Simulation summary

Task: estimate the DFT-r2SCAN result for YTiO$_{3}$Br (C2/m, No. 12).
Answer: mean atomic volume 15.7 Å³ per atom

Q: What does DFT-r2SCAN give for AcThB$_{2}$C$_{2}$ (C2/m, No. 12)?
A: The mean atomic volume is 16.9 Å³ per atom.

Task: estimate the DFT-r2SCAN result for intermetallic CsLi$_{3}$Pt$_{6}$ (P$\bar{6}$2m, No. 189).
Answer: mean atomic volume 19.6 Å³ per atom

Task: estimate the DFT-r2SCAN result for RbAlO$_{2}$ (rubidium aluminum oxide) (I$\bar{4}$2d, No. 122).
Answer: mean atomic volume 15.5 Å³ per atom
When RbAlO2 (Fd-3m) is measured, the volume is 15.47 Å³/atom (diffraction).

Q: What does r²SCAN+rVV10 give for Zr$_{2}$Si$_{2}$TeS (P4mm, No. 99)?
A: The mean atomic volume is 19.6 Å³ per atom.

Task: estimate the DFT-r2SCAN result for SnMo$_{6}$Se$_{8}$ Chevrel phase.
Answer: mean atomic volume 21.3 Å³ per atom

Q: What does r²SCAN+rVV10 give for Cs$_{2}$PtAs$_{2}$ (cesium platinum arsenide) (Cmcm, No. 63)?
A: The mean atomic volume is 33.1 Å³ per atom.

Task: estimate the DFT-r2SCAN result for Na$_{3}$PO$_{4}$ (R3c, No. 161).
Answer: mean atomic volume 12.6 Å³ per atom

Task: estimate the r²SCAN+rVV10 result for intermetallic K$_{2}$PtPb (Cmcm, No. 63).
Answer: mean atomic volume 31.5 Å³ per atom

Task: estimate the r²SCAN+rVV10 result for L12 ScAl$_{3}$.
Answer: mean atomic volume 17.0 Å³ per atom

Task: estimate the DFT-r2SCAN result for LiTmS$_{2}$ (lithium thulium sulfide) (R$\bar{3}$m, No. 166).
Answer: mean atomic volume 19.7 Å³ per atom

Q: What does DFT-r2SCAN give for intermetallic RuOsIr$_{2}$ (R3m, No. 160)?
A: The mean atomic volume is 14.0 Å³ per atom.

Task: estimate the r²SCAN+rVV10 result for intermetallic KPt$_{4}$Ga$_{4}$ (I4/m, No. 87).
Answer: mean atomic volume 19.6 Å³ per atom

Q: What does DFT-r2SCAN give for AgTa$_{3}$O$_{8}$ (silver tantalum oxide) (C2/c, No. 15)?
A: The mean atomic volume is 12.5 Å³ per atom.

Q: What does DFT-PBEsol give for Y$_{2}$Ni$_{2}$Br (yttrium nickel bromide) (P6$_{3}$/mmc, No. 194)?
A: The mean atomic volume is 21.0 Å³ per atom.

Task: estimate the DFT-r2SCAN result for KTaN$_{2}$ (potassium tantalum nitride) (P4/nmm, No. 129).
Answer: mean atomic volume 16.9 Å³ per atom